Computed values

We ran GFN1-xTB (tight binding) on hexagonal diamond silicon ((10-10) plane strained biaxially by -1.5%) and found that its computed bandgap energy is 0.26 eV. As measured, unstrained Si (4-layer polytype, P63/mmc) has a band gap of 1.2 eV (optical transmission).

When zinc silicon nitride (space group R3m, No. 160) ((0001) plane strained biaxially by -4.5%) is calculated with GW (G0W0@PBE), the computed bandgap energy is 1.88 eV.

When ScKO2 (space group R-3m, No. 166) is calculated with DFT (LDA), the computed bandgap energy is 3.55 eV.

We ran PBE0@PBE on hexagonal lanthana and found that its computed bandgap energy is 6.47 eV. In the lab, La2O3 (P-3m1) shows a band gap of 5.5 eV (optical edge).